NiMn2NbO6 [P1]
functional: r²SCAN+rVV10
average volume per atom: 10.7 Å³/atom

Ca2MoO5 [C2], -2.25% biaxial strain in the (001) plane, other dimensions held
functional: GGA-PBEsol
theoretical lowest direct bandgap: 3.122 eV

cesium niobium chloride CsNbCl3 [P63/mmc]
functional: PET-OMat-S (machine-learned potential)
E_form: -1.55 eV/atom

NaTmSe2 [R-3m]
functional: SevenNet-l3i5 (machine-learned potential)
E_form: -1.70 eV/atom

C2H6Cl5TaTe [Cmc21], at 4 GPa
functional: RS-DDH
theoretical lowest direct bandgap: 3.159 eV

gallium orthoniobate (GaNbO4) [C2/m], biaxial ε∥ = +3%, (001) plane
functional: GGA-PBEsol
remark: doubtful
average electron effective mass: 2.09 m₀

intermetallic CoAu2In2 [P3m1]
functional: GGA-PBEsol
E_form: -0.01 eV/atom

intermetallic BaAg2Ga [R-3m]
functional: vdW-DF-C09
average DOS within approximately ±0.2 eV of the Fermi level: 0.582 states/eV per atom
Fermi velocity averaged over the Fermi surface: 5.412 10⁵ m/s
G_Hill: 21.22 GPa
Young's modulus E in the Hill approximation: 55.87 GPa
elastic modulus C11: 96.54 GPa
elastic modulus C12: 41.83 GPa

GaAs5Se6Te3 [P3m1], +3% biaxial strain in the (0001) plane, other dimensions held
functional: r²SCAN+D3(BJ)
theoretical band-gap energy: 0.39 eV

ordered Hg0.25Mg0.5Zn0.25Te [Pmm2]
functional: GLLB-SC
theoretical lowest direct bandgap: 1.849 eV

intermetallic IrRu3 [C2/m]
functional: SevenNet-0 (machine-learned potential)
average volume per atom: 14.1 Å³/atom

yttrium manganese tin silicide YMn2SnSi [I4mm]
functional: RPA@PBEsol
remark: not the ground state; doubtful: it includes the strain energy of another functional's geometry
E_form: -0.43 eV/atom

scandium selenide ScSe3 [Cmcm]
functional: rev-vdW-DF2
E_form: -1.06 eV/atom

C3H6N6O5 [P21/c], 3 GPa
functional: PBEsol+D3(BJ)
remark: doubtful
average electron effective mass: 6.06 m₀

ordered Ba0.5Ca0.5Mn2As2 [Pm], biaxial ε∥ = +2%, (001) plane
functional: r²SCAN
magnetization M: 0.00 μ_B/atom

sodium tin arsenide NaSn2As2 [R-3m], uniaxial [1-100] strain of -0.75%
functional: GGA-PBEsol
average volume per atom: 25.4 Å³/atom
measured: unstrained NaSn2As2 (R-3m): volume 25.55 Å³/atom (diffraction)

Ti4CdSiC2 [P-6m2], on the lattice of Ti4InSiC2
functional: PET-OMAD-S (machine-learned potential)
bulk modulus: 131 GPa

As1 Co4 P3 Te4 [Cm]
functional: PET-MAD-S 1.6 (machine-learned potential)
G_Hill: 79.87 GPa
Young's modulus E in the Hill approximation: 195.8 GPa
Poisson's ratio from the Hill-averaged bulk and shear moduli: 0.226
longitudinal wave velocity of the polycrystalline aggregate: 5.573 km s⁻¹
transverse sound velocity vt of the polycrystalline aggregate: 3.317 km s⁻¹
ΘD (elastic): 421.7 K

O6 Te1 W1 [Cmmm]
functional: SCAN
theoretical band-gap energy: 1.55 eV

C13H6S12 [P-1]
functional: HSE06+D3(BJ)
theoretical band-gap energy: 1.67 eV

La5Zn2Sn [I4/mcm]
functional: AM05
remark: doubtful: it includes the strain energy of another functional's geometry
E_form: -0.34 eV/atom

tantalum tungsten boride TaW2B4 [Immm], shear strain of +3.38% between the [100] and [010] directions
functional: EV93
average DOS within approximately ±0.2 eV of the Fermi level: 0.307 states/eV per atom

intermetallic Ru5Pt4Mn [P4/mmm]
functional: LDA
remark: not the ground state; doubtful
theoretical band-gap energy: 0.00 eV

I1 Ni1 O6 Rb1 [P312], 6 GPa
functional: LDA
theoretical band-gap energy: 1.23 eV